Calculated properties

Ba2P2S6 in P21/c
functional: HSE06
calculated band gap: 4.30 eV
lab value: band gap = 4.3 eV (powder, 295 K, UV-vis diffuse reflectance)